Simulation summary

optB88-vdW run on PtPdSi in C2/m, monoclinic, (100) surface, 9.8 Å thick finished: E_vac − E_F = 4.77 eV
DFT (PBE) run on cubic CsPbBr3 in Pm-3m finished: mean atomic volume = 43.3 Å³/atom [experiment: volume = 40.45 Å³/atom (diffraction)]
revPBE run on InAg in P4/mmm, tetragonal finished: density of electronic states g(E) within roughly 0.4 eV on either side of the Fermi level = 0.346 states/eV per atom
DFT (PBEsol) run on Ta2WMoSi8 in Cmm2, (010) surface, 8.0 Å film finished: E_vac − E_F = 4.33 eV
RPBE run on HfZrTi2O8 in Pm finished: calculated largest gap near E_F = 3.478 eV, calculated electronic gap between occupied and empty levels = 3.478 eV
DFT (PBE) run on HfTiGeSi3 in C2, monoclinic, (100) surface, 4.3 Å thick finished: density of electronic states g(E) within roughly 0.2 eV on either side of the Fermi level = 0.585 states/eV per atom
DFT (PBEsol) run on CoAl in R-3m, rhombohedral, (11-20) surface, 4.1 Å thick finished: density of electronic states g(E) within roughly 0.2 eV on either side of the Fermi level = 1.303 states/eV per atom, near-E_F spin polarization = -39.69 %, highest spin moment of any atom = 1.238 μ_B
r2SCAN+D4 run on KI in Pm-3m, (110) surface, 15.4 Å film finished: calculated direct band gap = 3.740 eV [experiment: bulk KI (Fm-3m): band gap = 6.3 eV (direct)]
MACE-MPA-0 (machine-learned potential) run on Ag3Ge in P-6m2, hexagonal, (11-20) surface, 8.6 Å thick finished: surface energy σ = 0.67 J/m²
DFT (PBE) run on Ga2SeS, Br on the Se site in a sheet, 1 out of 8 finished: geometric thickness (center to center of the outermost atoms) = 4.941 Å
DFT (r2SCAN) run on PtNiCuAl3 in P4mm, (110) surface, 8.4 Å film finished: density of electronic states g(E) within roughly 0.2 eV on either side of the Fermi level = 0.323 states/eV per atom
DFT (PBE) run on InAl2 in P-3m1, trigonal, (10-10) surface, 8.0 Å thick finished: avg. NN distance r_NN = 2.797 Å, slab thickness between the outermost nuclei = 6.486 Å, shortest nearest-neighbor distance = 2.644 Å
DFT (LDA) run on MoGeSi in Pmn21, orthorhombic, (100) surface, 5.0 Å thick finished: surface energy σ = 2.34 J/m²
PBE+D3 run on InGaO3 in R-3, rhombohedral, (0001) surface, 4.7 Å thick (remark: doubtful: it includes the strain energy of another functional's geometry) finished: surface energy σ = 1.54 J/m²
PET-MAD-S 1.6+D3(BJ) (machine-learned potential) run on Ga2TeSe in P3m1, trigonal, neutral missing Ga atom (site 4 of 8), relative to the pure elements, supercell of 48 atoms finished: defect formation enthalpy ΔH_f = 1.89 eV
hybrid DFT (HSE06) run on CdHgSe2 in P3m1, (11-20) surface, 8.8 Å film finished: calculated band gap = 1.83 eV
WC run on InGaS3 in C2/m, monoclinic finished: calculated direct band gap = 0.658 eV [experiment: InGaS3 (P61): band gap = 2.73 eV (imaging spectroscopic ellipsometry)]
DFT (PBE) run on SiO2 in C2, monoclinic finished: cell parameter a = 7.663 Å, b-axis lattice constant = 12.06 Å, unit cell dimension c = 4.963 Å, cell angle beta (conventional cell) = 113.7 deg
DFT (PBE) run on Ru, (11-20) surface, 9.5 Å thick finished: surface energy σ = 3.44 J/m²
DFT (r2SCAN) run on YTiGe in P4/nmm, tetragonal, (100) surface, 4.0 Å thick finished: E_vac − E_F = 3.25 eV
DFT (PBEsol) run on ZrTaC2 in R-3m, rhombohedral, (11-20) surface, 9.6 Å thick finished: E_vac − E_F = 3.67 eV
DFT (r2SCAN) run on Fe3Ge in Pm-3m, cubic, (111) surface, 8.4 Å thick finished: density of electronic states g(E) within roughly 0.2 eV on either side of the Fermi level = 0.716 states/eV per atom, near-E_F spin polarization = -34.32 %, highest spin moment of any atom = 2.792 μ_B
r2SCAN+rVV10 run on Sn2SeTe in P21/m, monoclinic, 2D sheet, layer number N = 1 finished: avg. NN distance r_NN = 2.792 Å, geometric thickness (center to center of the outermost atoms) = 3.080 Å, cell parameter a = 4.357 Å, b-axis lattice constant = 9.070 Å
DFT (LDA) run on PtCu3 in Pm-3m, Zn substituting for Pt, 1 in 8 (remark: doubtful: it includes the strain energy of another functional's geometry) finished: energy of substitution = -0.09 eV
PET-OMat-S (machine-learned potential) run on RuNiGe2 in P21, (100) surface, 9.4 Å film finished: surface energy σ = 1.34 J/m²
BLYP run on TaMoN2 in P-3m1, trigonal, neutral missing N atom, supercell of 36 atoms finished: density of electronic states g(E) within roughly 0.4 eV on either side of the Fermi level = 0.399 states/eV per atom
revPBE run on rock-salt ZrN, (001) surface, 13.8 Å thick finished: calculated band gap = 0.00 eV [experiment: bulk ZrN (NaCl type, Fm-3m): band gap = 0 eV (a metal, no gap)]
DFT (PBE) run on PdCoSi4 in P4/mmm, tetragonal, Au on the Pd site, 1 out of 4 finished: density of electronic states g(E) within roughly 0.4 eV on either side of the Fermi level = 0.234 states/eV per atom
DFT (PBEsol) run on PdAg2ZnAl4 in Amm2, (010) surface, 5.9 Å film finished: calculated band gap = 0.00 eV
DFT (PBE) run on Si2CGe in P3m1, trigonal, (11-20) surface, 7.1 Å thick finished: EA = 4.37 eV
PBE+D3(BJ) run on W2SSe3 in P3m1, trigonal, Bi on the S site, 1 out of 4 finished: cell parameter a = 3.263 Å, unit cell dimension c = 12.99 Å, avg. dopant–NN distance (3 neighbors) = 2.859 Å, relative change in volume per atom = 3.838 %
DFT (LDA) run on Sb2S3 in P-3m1 finished: mean atomic volume = 23.7 Å³/atom [experiment: Sb2S3 (Pnma): volume = 24.30 Å³/atom (diffraction)]